Calculated properties

Calculations on a neutral Ca monovacancy in CaMgTi2O6 (space group No. 146) (40-atom host supercell) with optB86b-vdW yield a calculated widest DOS gap near the Fermi level E_F of 2.737 eV and a calculated E_LUMO − E_HOMO of 0.347 eV.
Calculations on a neutral Se vacancy in Y2SSeH2 (space group P-3m1) (24-atom cell) with HSE06 hybrid DFT yield a calculated widest DOS gap near the Fermi level E_F of 1.260 eV and a calculated E_LUMO − E_HOMO of 1.080 eV.
With HSE06 hybrid DFT, we obtain for O replacing N (4-fold site) in Li3H3N2 (space group No. 6) (on 1 of 8 sublattice sites) a calculated widest DOS gap near the Fermi level E_F of 1.964 eV and a calculated E_LUMO − E_HOMO of 0.000 eV.
With HSE06 hybrid DFT, we obtain for a neutral Mn monovacancy (next to 4 Br and 2 S) in MnBiS2Br (space group No. 12) (30-atom host supercell) (remark: not the ground state) a calculated widest DOS gap near the Fermi level E_F of 1.212 eV, a calculated E_LUMO − E_HOMO of 0.000 eV, a net μ_spin per cell of 23 Bohr magnetons and a maximum site-projected spin moment of 4.474 Bohr magnetons.
With HLE16, we obtain for As replacing S in Ag4TeO4S (space group No. 198) (on 1 of 4 sublattice sites) a calculated widest DOS gap near the Fermi level E_F of 1.471 eV and a calculated E_LUMO − E_HOMO of 0.000 eV.
With DD-PBE0, we obtain for Sr2CN2F2 (space group P-3m1) a calculated widest DOS gap near the Fermi level E_F of 6.885 eV and a calculated E_LUMO − E_HOMO of 6.885 eV.
With HSE06 hybrid DFT, we obtain for a neutral N monovacancy (site 6 of 8) in ordered Sc0.625In0.25Ga0.125N (space group No. 8) (32-atom host supercell) a calculated widest DOS gap near the Fermi level E_F of 1.409 eV and a calculated E_LUMO − E_HOMO of 0.000 eV.
With MGGAC, we obtain for Cd8Se3Te5 (space group P3m1) a calculated widest DOS gap near the Fermi level E_F of 1.434 eV and a calculated E_LUMO − E_HOMO of 1.434 eV.
Calculations on Y replacing vanadium in zircon-type scandium vanadate (space group No. 141) (on 1 of 6 sublattice sites) with M08-HX yield a calculated widest DOS gap near the Fermi level E_F of 7.187 eV and a calculated E_LUMO − E_HOMO of 7.187 eV. In experiments on undoped ScVO4 (I41/amd), the optical gap is 3.49 eV (77 K, lowest band of the luminescence excitation spectrum).
With LC-ωPBE, we obtain for Zr replacing Ba (6-fold site) in palmierite-type barium orthovanadate (x_Zr = 8.33%) (remark: doubtful: the cell's symmetry or starting geometry may have kept it from a lower structure) a calculated widest DOS gap near the Fermi level E_F of 6.070 eV, a calculated E_LUMO − E_HOMO of 6.070 eV and a maximum site-projected spin moment of 1.225 Bohr magnetons. When undoped Ba3V2O8 (rhombohedral, R-3m) is measured, the optical gap is 4.0 eV (fundamental absorption boundary, optical absorption).
With DFT (PBEsol), we obtain for C replacing Ge in double perovskite MgLa2GeO6 (on 1 of 4 sublattice sites) a calculated widest DOS gap near the Fermi level E_F of 3.587 eV and a calculated E_LUMO − E_HOMO of 3.587 eV.
Calculations on Cs2SeCl6 (space group Fm-3m) with r2SCAN meta-GGA yield a calculated widest DOS gap near the Fermi level E_F of 2.830 eV and a calculated E_LUMO − E_HOMO of 2.830 eV.
Calculations on Hg substituting for Zn (site 1 of 4) in Cd2Zn4S3Se3 (space group Pm) (1 in 8) with DD-r2SCANH yield a calculated widest DOS gap near the Fermi level E_F of 2.387 eV and a calculated E_LUMO − E_HOMO of 2.387 eV.
Calculations on a neutral Se-on-S antisite in K2Na2SSe (space group P4mm) (48-atom cell) with DD-r2SCANH yield a calculated widest DOS gap near the Fermi level E_F of 4.423 eV and a calculated E_LUMO − E_HOMO of 4.423 eV.
Calculations on In2GaN3 (space group No. 146) with HSE06 hybrid DFT yield a calculated widest DOS gap near the Fermi level E_F of 1.233 eV and a calculated E_LUMO − E_HOMO of 1.233 eV.
With mBEEF, we obtain for Cd6STe5 (space group No. 21) a calculated widest DOS gap near the Fermi level E_F of 1.136 eV and a calculated E_LUMO − E_HOMO of 1.136 eV.
Calculations on Se replacing Pt in PtN2 (platinum pernitride) (space group No. 205) (on 1 of 16 sublattice sites) with DFT (PBEsol) yield a calculated widest DOS gap near the Fermi level E_F of 0.894 eV and a calculated E_LUMO − E_HOMO of 0.894 eV.
Calculations on a neutral S monovacancy (site 2 of 2) in ordered CdS0.6Se0.4 (space group No. 5) (30-atom host supercell) with DFT-LDA yield a calculated widest DOS gap near the Fermi level E_F of 1.247 eV and a calculated E_LUMO − E_HOMO of 1.247 eV.
Calculations on As replacing N in w-boron nitride (on 1 of 36 sublattice sites) with HSE06 hybrid DFT yield a calculated widest DOS gap near the Fermi level E_F of 5.313 eV and a calculated E_LUMO − E_HOMO of 5.313 eV. Experimentally, undoped BN (h-BN, P63/mmc) has a band gap of 5.97 eV (approximate).
Calculations on orthorhombic barium disilicide (space group No. 62) with RS-DDH yield a calculated widest DOS gap near the Fermi level E_F of 1.242 eV and a calculated E_LUMO − E_HOMO of 1.242 eV. In the lab, it shows a band gap of 1.3 eV (orthorhombic BaSi2 type, 300 K, indirect).
Calculations on Cu2HgSiS4 (space group Pmn21) with PBE0 yield a calculated widest DOS gap near the Fermi level E_F of 2.334 eV and a calculated E_LUMO − E_HOMO of 2.334 eV.
With DFT (PBEsol), we obtain for Ta replacing Ca in orthorhombic calcium zirconate (space group No. 62) (on 1 of 8 sublattice sites) a calculated widest DOS gap near the Fermi level E_F of 3.013 eV and a calculated E_LUMO − E_HOMO of 0.452 eV.
Calculations on a neutral Sb monovacancy in FrSbO3 (space group No. 2) (30-atom host supercell) with HSE06 hybrid DFT yield a calculated widest DOS gap near the Fermi level E_F of 1.563 eV, a calculated E_LUMO − E_HOMO of 1.563 eV, a net μ_spin per cell of 5 Bohr magnetons and a maximum site-projected spin moment of 0.825 Bohr magnetons.
Calculations on RbMg4Bi3 (space group No. 123) with DFT-LDA yield a calculated widest DOS gap near the Fermi level E_F of 0.385 eV and a calculated E_LUMO − E_HOMO of 0.385 eV.